Calculated properties

formula; symmetry; case; method; calculated energy gap [eV]; observed
monoclinic Ba2BiTaO6; -; -; hybrid DFT (HSE06); 3.54; Ba2BiTaO6 (R-3): band gap = 3.2 eV (film, 40 nm, optical absorption)
Cr4Ru; I4/m; ε_biax = +2% in the (001) plane; revTPSS; 0.00; -